Task: estimate the PET-MAD-S 1.6 (machine-learned potential) result for Ti2CoAl3 in P4mm (at 7.5 GPa).
Answer: volume 13.8 Å³/atom

Task: estimate the PBEsol result for PdIn in R-3m, No. 166.
Answer: volume 17.7 Å³/atom

Task: estimate the AM05 result for LiBSe<sub>2</sub> in Cm, No. 8 (remark: doubtful: it relaxed to a cell whose proportions differ from the given one's by over 8%).
Answer: volume 22.1 Å³/atom

Task: estimate the PBE result for Sc<sub>2</sub>InGaN<sub>4</sub> in I4/mmm, No. 139 (biaxially strained by -1.5% in the (001) plane).
Answer: volume 11.3 Å³/atom

Q: What does WC give for HfTiWN<sub>3</sub> in P3m1, No. 156?
A: The volume is 10.3 Å³/atom.

Q: What does PBE give for Mg<sub>3</sub>CdZn<sub>2</sub>Te<sub>6</sub> in P3m1, No. 156?
A: The volume is 33.1 Å³/atom.

Task: estimate the EAM (force field) result for MoAl<sub>2</sub> in P4/mmm, No. 123 (biaxially strained by -1.5% in the (001) plane).
Answer: volume 21.6 Å³/atom

Task: estimate the PBE+D3(BJ) result for HfPtSe<sub>4</sub> in P2/m, No. 10 (under an applied pressure of 2 GPa).
Answer: volume 21.3 Å³/atom

Q: What does Stillinger-Weber (force field) give for HgZnS2 in Cm (+1.6% biaxial strain in the (001) plane)?
A: The volume is 22.7 Å³/atom.

Task: estimate the PET-MAD-S 1.6 (machine-learned potential) result for Pd<sub>2</sub>Ni<sub>2</sub>AuIn<sub>5</sub> in Pm, No. 6 (biaxially strained by +1% in the (001) plane).
Answer: volume 18.7 Å³/atom

Q: What does r2SCAN give for Li3Ga2 in R-3m (remark: doubtful)?
A: The volume is 14.8 Å³/atom.
Experimentally, it has a volume of 15.30 Å³/atom (diffraction).

Q: What does PET-OMAD-S (machine-learned potential) give for GaAl<sub>5</sub>P<sub>6</sub> in Pm, No. 6?
A: The volume is 20.4 Å³/atom.

Task: estimate the PBE+U result for NiNbO<sub>2</sub>F<sub>2</sub> in C2/c, No. 15.
Answer: volume 13.3 Å³/atom

Q: What does PBE give for wurtzite cadmium(II) telluride (+1% uniaxial deformation along [1-100])?
A: The volume is 36.6 Å³/atom.
Experiment gives unstrained CdTe (F-43m) a volume of 34.01 Å³/atom (diffraction).

Task: estimate the PET-MAD-S 1.6 (machine-learned potential) result for ordered Si<sub>0.5</sub>Sn<sub>0.5</sub> in P6<sub>3</sub>/mmc, No. 194.
Answer: volume 22.9 Å³/atom

Task: estimate the PBE result for Mg2CdPAs in P3m1.
Answer: volume 21.2 Å³/atom

Task: estimate the r2SCAN result for NaCl-type lithium bromide (under an applied pressure of 1.5 GPa).
Answer: volume 19.4 Å³/atom
Experiment gives LiBr (Fm-3m) at ambient pressure a volume of 20.81 Å³/atom (diffraction).

Task: estimate the PBEsol result for ordered HgS<sub>0.5</sub>Te<sub>0.5</sub> in P3m1, No. 156.
Answer: volume 30.0 Å³/atom

Q: What does MEAM (force field) give for MnFeNi in Imm2, No. 44?
A: The volume is 11.8 Å³/atom.

Q: What does PBEsol give for Na<sub>4</sub>HgSb<sub>2</sub> in R-3m, No. 166?
A: The volume is 33.2 Å³/atom.

Q: What does LDA give for ordered Zr<sub>0.5</sub>Ti<sub>0.5</sub>N in C2/m, No. 12 (ordered, space group C2/m)?
A: The volume is 10.4 Å³/atom.

Task: estimate the MACE-MPA-0 (machine-learned potential) result for Ba2TiSi2O8 in P4bm.
Answer: volume 15.3 Å³/atom
In experiments on it, the volume is 14.54 Å³/atom (diffraction).

Task: estimate the PET-OMAD-S (machine-learned potential) result for ordered W<sub>0.5</sub>Mo<sub>0.5</sub>N in Imm2, No. 44 (+1% uniaxial deformation along [100]).
Answer: volume 10.0 Å³/atom

Task: estimate the CHGNet 0.3.0+D3(BJ) (machine-learned potential) result for HfSnSe<sub>4</sub> in P-3m1, No. 164 (under an applied pressure of 6 GPa).
Answer: volume 22.0 Å³/atom